DFT results

r2SCAN meta-GGA run on Cu4ZnAl5 (space group P-3m1) finished: cell volume per atom = 14.4 Å³ per atom
r2SCAN meta-GGA run on Y6In2N (space group Fm-3m) finished: cell volume per atom = 25.5 Å³ per atom
r²SCANh run on Mg16ZrSn15P32 (space group I-4) finished: cell volume per atom = 24.9 Å³ per atom
r²SCAN+rVV10 run on ZnTe (space group P6_222) finished: cell volume per atom = 25.5 Å³ per atom; vs lab value: ZnTe (F-43m): volume 28.22 Å³/atom (diffraction)